Zr5MnRh4 (P4/mmm) by PET-OMat-S (machine-learned potential) (remark: without LO-TO splitting) => maximum zone-center phonon frequency (no LO-TO splitting) 241 cm-1
monoclinic KSc2NbO6 (C2/m) by DFT-r2SCAN => crystallographic density Dx 4.189 g cm⁻³, average nearest-neighbor distance 2.036 Å, cell parameter a 12.10 Å, unit cell dimension b 5.367 Å, lattice constant c 8.120 Å, lattice parameter β (conventional cell) 107.1 °
PuI3, sheet by LDA+U+SOC => VBM depth below vacuum 5.66 eV
WN (F-43m) by MACE-MPA-0 (machine-learned potential) => volume per atom 11.9 Å3/atom [observed: WN (P-6m2): volume 10.23 Å³/atom (diffraction)]
tetragonal La2Rh4FeAs3 (P-4m2) by DFT-HSE06 => net spin moment 0.33 μB/atom
trigonal InSeCl (P3m1) by TASK => theoretical electronic band gap 2.89 eV
Fe3CoNi8 (Cmmm) by DFT (LDA) (remark: doubtful: it includes the strain energy of another functional's geometry) => enthalpy of formation -0.05 eV atom⁻¹
cubic TlCuF3 (Pm-3m) by DFT-r2SCAN => volume per atom 13.7 Å3/atom
orthorhombic Fe3Co2Pt6Ni (Amm2), at p = 1.5 GPa by PBEsol+DMFT => maximum dynamically screened moment of a d shell in the paramagnetic state 2.628 μ_B, largest instantaneous d-shell magnetic moment 2.848 μ_B
tetragonal KGaGeO4 (I-4), -2% axial strain in the [110] direction by DFT-r2SCAN => volume per atom 16.4 Å3/atom
trigonal Ti2Pt3S3Se7 (P3m1), at p = 2 GPa by HSE06+D3(BJ) => electronic density of states near the Fermi level (within about 0.4 eV) 0.133 states/eV per atom
rhombohedral C4F6 (R-3m) by HSE06+D3 => volume per atom 13.9 Å3/atom
monoclinic Y2Si2Se7 (C2/m) by DFT-r2SCAN => crystallographic density Dx 4.184 g cm⁻³, average nearest-neighbor distance 2.364 Å, cell parameter a 9.218 Å, unit cell dimension b 11.26 Å, lattice constant c 6.152 Å, lattice parameter β (conventional cell) 101.9 °
orthorhombic InAl3SbAs3 (Pmm2) by DFT-PBEsol (remark: without LO-TO splitting) => maximum zone-center phonon frequency (no LO-TO splitting) 359 cm-1
tetragonal BeCN2 (I-42d), ε_biax = -0.75% in the (001) plane by DFT-PBEsol => directional harmonic mean hole mass ⟨1/mh*⟩⁻¹ 1.591 m0, E(ε) − E(0) 0.488 meV atom⁻¹, average in-plane normal stress (+ tensile, − compressive) -0.886 GPa
tetragonal BaLi2GeS4 (P-42c) by DFT (LDA) => directional harmonic mean hole mass ⟨1/mh*⟩⁻¹ 0.988 m0